Simulation summary

Compound  Space group  System  Functional  Remark  Result  measured
Mo  Im-3m  -  WC  -  density of states within about 0.2 eV of the Fermi energy 0.621 states/eV per atom; mean magnitude of the group velocity on the Fermi surface 8.047 10⁵ m/s  -
AgCuAs2S2  Pmn21  +1% biaxial strain in the (001) plane  MACE-MPA-0 (machine-learned potential)  -  E_strained − E_unstrained 0.617 meV per atom; ⟨σ∥⟩ (tension positive) 0.446 GPa  -
YTaO4 (yttrium orthotantalate)  P2/c  -  DFT (PBEsol)  -  calculated E_gap 4.03 eV  optical gap 5.1 eV (at an unstated temperature, from absorption and luminescence, on a powder)
Al2Ga3InN6  Cm  [010] axis strained uniaxially by +1%  RPBE  -  average electron effective mass 0.20 m0  -
Ni2Pt2GeSi3  Pm  +2% isotropic strain within the (010) plane  DFT (PBE)  -  length of lattice vector a 5.525 Å; unit cell dimension b 3.447 Å; cell length c 6.059 Å; crystallographic density Dx 9.562 g/cm^3; mean nearest-neighbour (NN) spacing 2.364 Å; min. Si–1NN distance 2.291 Å  -
ordered WS1.25Se0.75  P3m1  -3% isotropic strain within the (0001) plane  GLLB-SC  -  average electron effective mass 0.45 m0  -
TaPb2ScO6  Amm2  +1.2% isotropic strain within the (010) plane  hybrid DFT (HSE06)  -  calculated lowest direct bandgap 4.089 eV  -
YMn3Si2  P6/mmm  -  DFT (PBE)  -  volume 14.9 Å^3/atom  -
Ti2P2As3I3  Cm  -  rVV10  -  density of states within about 0.2 eV of the Fermi energy 0.416 states/eV per atom  -
Mo3Ti3C2N4  P-3m1  constrained to the Hf3Mo3C2N4 lattice  DFT (PBEsol)  -  calculated E_gap 0.00 eV  -
Sn2SbTaO6  I4/m  -  SevenNet-0 (machine-learned potential)  -  formation energy from the elements -1.63 eV per atom  -
YAgS2  R-3m  -  PET-MAD-S 1.6 (machine-learned potential)  -  bulk modulus K 83 GPa  -
MnTiSr2O6  Fm-3m  -  MACE-MPA-0+D3(BJ) (machine-learned potential)  -  volume 11.6 Å^3/atom  -
MoZrTi2Si4  Pmmm  on the lattice of HfZrTi2Si4  DFT (PBEsol)  -  density of states within about 0.2 eV of the Fermi energy 0.597 states/eV per atom  -
GeSnO4  Pmmm  -  hybrid DFT (HSE06)  -  calculated E_gap 2.55 eV  -
HfZrW2Mo2  Imm2  +0.75% biaxial strain in the (001) plane  SCAN  -  density of states within about 0.2 eV of the Fermi energy 0.468 states/eV per atom  -
LiPtSi  F-43m  -  MACE-MPA-0 (machine-learned potential)  without LO-TO splitting  highest phonon wavenumber at q = 0 (without LO–TO splitting) 424 cm^-1  -
NbSeTe  P-6m2  shear strain of +2.25% between the [11-20] and [0001] directions  DFT (LDA)  -  calculated E_gap 0.00 eV  -
Pb2Ru3La  P6/mmm  -  PET-OMat-S (machine-learned potential)  -  formation energy from the elements 0.22 eV per atom  -
PtPdF6  R-3  -  DFT (PBEsol)  -  volume 13.2 Å^3/atom  volume 13.11 Å³/atom (diffraction)
Ti2N2O  Cmc2_1  -  DFT (PBE)  -  calculated lowest direct bandgap 2.203 eV  -
CdZn3S3Se  P3m1  -  DFT (PBEsol)  -  average electron effective mass 0.14 m0  -
CuAu-ordered GaP0.5As0.5  P-4m2  [001] axis strained uniaxially by +0.5%  DFT (PBEsol)  -  strain averaged over the two transverse directions -0.149 %  -
corundum-type In2O3  R-3c  +2% biaxial strain in the (0001) plane  PBE0@PBE  -  calculated lowest direct bandgap 2.964 eV  unstrained In2O3 (cubic, Ia-3): band gap 2.8 eV